Calculated properties

| crystal | symmetry | measured | functional | bulk modulus [GPa] |
|---|---|---|---|---|
| Nb4W5Bi | P4/m | - | r²SCAN | 223 |
| Sr3Ti2VN6 | P21/m | - | GGA-PBEsol | 133 |
| AlMoB MAB phase | Cmcm | bulk modulus = 232.9 GPa (layered orthorhombic AlMoB, ceramic, 300 K, resonant ultrasound spectroscopy) | r²SCAN | 225 |
| manganese(II) oxide | P42/mnm | MnO (rock salt, Fm-3m): bulk modulus = 151.6 GPa (280 K, adiabatic, pulse ultrasonics) | r²SCAN+U | 108 |
| α-chromium(III) oxide | - | bulk modulus = 231 GPa (eskolaite, isothermal, high-pressure XRD) | GGA-PBEsol | 221 |
| Ga6CrTi11 | P-31m | - | r²SCAN | 115 |
| TiYO3 | Cc | TiYO3 (orthorhombic perovskite (GdFeO3 type), Pnma): bulk modulus = 163 GPa (295 K, synchrotron powder XRD in diamond-anvil cell) | r²SCAN+U | 146 |
| ZnTiN2 | Pmc21 | - | r²SCAN | 174 |